Simulation summary

MgGa2Se2Te2 in C2, #5; DFT-r2SCAN; mean atomic volume 29 Å^3/atom
Hg6Se5S in C2, #5; MACE-MPA-0+D3(BJ) (machine-learned potential); mean atomic volume 26 Å^3/atom
Ag3SbO4 in P-43n, #218; MACE-MPA-0 (machine-learned potential); mean atomic volume 16 Å^3/atom
CaPdAuZn in R3m, #160; PET-MAD-S 1.6 (machine-learned potential); mean atomic volume 20 Å^3/atom
Pt7In in Fm-3m, #225; mBEEF; mean atomic volume 15 Å^3/atom
Ba2Cu2STeSe in Cm, #8; DFT-r2SCAN; mean atomic volume 26 Å^3/atom
ordered In0.75Al0.25P0.5As0.5 in Amm2, #38, ε_[001] = +1%, uniaxial; DFT-HSE06; mean atomic volume 26 Å^3/atom
YCd2SbO6 in R3; SevenNet-l3i5+D3(BJ) (machine-learned potential); mean atomic volume 13 Å^3/atom
Ca4PSbBr2 in P2/m, #10; DFT-r2SCAN; mean atomic volume 30 Å^3/atom
Pd6AgAu3Sn2 in Cm; MS-PBEl; mean atomic volume 16 Å^3/atom
SrMg2Ti2O7 in Imm2, #44, ε_[100] = -1%, uniaxial; DFT-PBEsol; mean atomic volume 11 Å^3/atom
LiVTe2 in P63/mmc; B1WC; mean atomic volume 21 Å^3/atom
TaCr2 in Fd-3m; DFT-r2SCAN; mean atomic volume 14 Å^3/atom; vs lab value: TaCr2 (P63/mmc): volume = 14.11 Å³/atom (diffraction)
LaTiAu2Zn in I-4m2, #119; DFT-HSE06; mean atomic volume 21 Å^3/atom
hexagonal MnCoGe in P63/mmc; DFT-r2SCAN; mean atomic volume 13 Å^3/atom
PbSnSSe in Cm, #8; MACE-MPA-0 (machine-learned potential); mean atomic volume 29 Å^3/atom